DFT results

rhombohedral Nb2 O15 Sr4 Ti3 in R-3m, rhombohedral was studied in HSE, where its calculated bandgap energy equals 3.12 eV.
the rhombohedral ordered PbTe0.5S0.5 (01-12) surface in R-3m, rhombohedral was studied in r2SCAN+rVV10, where its surface energy equals 0.46 J m⁻².
tetragonal Ge3 V5 in I4/mcm, tetragonal was studied in r²SCAN, where its volume per atom equals 13.8 A^3/atom. As measured, Ge3 V5 (P63/mcm) has a volume of 14.23 Å³/atom (diffraction).
tetragonal Ag2 Ge1 Mg1 Se4 in I-4, tetragonal was studied in r2SCAN+rVV10, where its shear modulus G equals 12 GPa and its Young's modulus (Y) equals 34 GPa.
tetragonal Ga1 Zn2 Zr1 in P4/mmm, tetragonal was studied in RPA on RPBE's orbitals, for r2SCAN's lowest face, where its RPA surface energy equals 1.73 J m⁻².
monoclinic lithium dichromate in C2/c, monoclinic was studied in DD-r2SCANH, where its offset of the lowest direct gap above the band gap computed with DD-r²SCANH equals 0.09 eV.
Within r²SCAN, ZnBeSi2N4 in I-4 is found to have a calculated bandgap energy of 4.04 eV.
rhombohedral O2 Rb1 Y1 in R-3m, rhombohedral was studied in r²SCAN, where its ρ_calc equals 5.02 g/cc, its signed distance to the hull of all other phases (positive above) equals -115 meV per atom and its atomisation energy per atom equals 5.59 eV/atom.
alpha-PbO2-type zinc fluoride was studied in r2SCAN+rVV10, where its formation enthalpy equals -2.62 eV/atom. In experiments on ZnF2 (P42/mnm), the formation enthalpy is -764.4 kJ/mol (298 K, fluorine bomb calorimetry).
Within r2SCAN+U, tetragonal Ba1 Mn2 O8 V2 in I41/acd, tetragonal is found to have a net magnetic moment μ of 0.00 μB/atom.
Sr2ZnS3 in Pnma was studied in GGA-PBEsol, where its formation enthalpy equals -1.72 eV/atom.
Within r²SCAN, triclinic Nb1 O16 Si7 in P1, triclinic is found to have a calculated bandgap energy of 1.39 eV.